First-principles data

rev-vdW-DF2 run on AlB3N2As2 (Pmm2), at a pressure of 4 GPa finished: theoretical smallest direct gap = 0.636 eV
HSE06@PBE run on ordered MoS0.25Se1.75 (Pm) finished: theoretical smallest direct gap = 1.479 eV
B3LYP run on anatase (titanium dioxide), (001) plane strained biaxially by -2% finished: theoretical smallest direct gap = 4.427 eV [experiment: unstrained TiO2 (anatase, I41/amd): smallest direct gap 3.98 eV (experiment quoted from earlier work)]
PBE0@PBE run on cadmium metastannate (Pnma) finished: theoretical smallest direct gap = 3.169 eV [experiment: band gap 3.0 eV (powder)]
DFT (r2SCAN) run on zinc-blende gallium nitride finished: theoretical smallest direct gap = 2.168 eV [experiment: band gap 3.3 eV (cubic)]
DFT (r2SCAN) run on AlInYN3 (I4mm), at a pressure of 7.5 GPa finished: theoretical smallest direct gap = 1.468 eV
GLLB-SC run on CdPbF4 (P4/mmm), uniaxial strain ε = -1.5% along [110] finished: theoretical smallest direct gap = 5.840 eV
DFT-PBE run on ordered Zr0.5Ti0.5O2 (Pc) finished: theoretical smallest direct gap = 2.875 eV [experiment: Zr0.5Ti0.5O2 (alloy, Pbcn): band gap 3.65 eV (diffuse reflectance at room temperature)]
PBE0@PBE run on BiSbSe2Te, sheet finished: theoretical smallest direct gap = 2.229 eV
GW (G0W0 from PBE) run on InAlS3 (Cm), -1% uniaxial strain along [010] finished: theoretical smallest direct gap = 2.759 eV
HSE06@PBE run on Zn2HgBeS4 (P3m1) finished: theoretical smallest direct gap = 1.997 eV
hybrid DFT (HSE06) run on CuAlCl4 (P2/m), +1.2% uniaxial strain along [100] finished: theoretical smallest direct gap = 3.659 eV [experiment: unstrained CuAlCl4 (P-42c): optical gap 4.39 eV (powder, diffuse reflectance)]
GLLB-SC run on cubic cesium tin bromide, ε_biax = +1% in the (110) plane, all other strains zero finished: theoretical smallest direct gap = 1.282 eV
DFT (r2SCAN) run on AlN (F-43m) finished: theoretical smallest direct gap = 4.843 eV [experiment: AlN (F-43m): smallest direct gap 5.93 eV (film, spectroscopic ellipsometry)]
GW (G0W0 from PBE) run on ordered Sr0.5Ca0.5O (P-6m2) finished: theoretical smallest direct gap = 4.810 eV
HSE06@PBE run on Sr2H3I (P-3m1), under uniaxial strain of +2% in the [1-100] direction, other dimensions fixed finished: theoretical smallest direct gap = 3.535 eV